DFT results

Task: estimate the r2SCAN result for Fe1 N2 Sm1 [#63] (remark: 4f levels left out).
Answer: calculated band-gap energy 0.60 eV

Q: What does HSE06 give for Al1 Gd1 O5 Sr2 [#46]?
A: The calculated band-gap energy is 5.58 eV.

Q: What does evGW0 give for potassium hydrogen disilicate (KSi2O4(OH)) [#19]?
A: The calculated band-gap energy is 9.17 eV.

Q: What does an optimally tuned hybrid give for K2NiF4-type K2MgF4?
A: The calculated band-gap energy is 12.44 eV.

Task: estimate the HSE06 result for Al1 Ge2 O6 Rb1 [#5].
Answer: calculated band-gap energy 5.57 eV

Q: What does HSE06 give for Cu1 K1 Li2 O2 [#107]?
A: The calculated band-gap energy is 4.26 eV.

Task: estimate the HSE06 result for F6 Mg1 Pb1 [#148].
Answer: calculated band-gap energy 5.43 eV

Experiment gives Ba3Y4O9 (R3) a band gap of 5.59 eV (powder, diffuse reflectance).
Q: What does HSE06 give for Ba3Y4O9 [R32]?
A: The calculated band-gap energy is 4.79 eV.

Task: estimate the r2SCAN result for Pt1 Sc2 [#62].
Answer: calculated band-gap energy 0.00 eV

Task: estimate the G0W0 with spin-orbit coupling result for double perovskite Ba2MgWO6 [Fm-3m].
Answer: calculated band-gap energy 4.74 eV

Q: What does r2SCAN give for Ga1 H5 Na2 [#122]?
A: The calculated band-gap energy is 3.95 eV.

Task: estimate the HSE06 result for CsPdThCl7 [Pm].
Answer: calculated band-gap energy 2.89 eV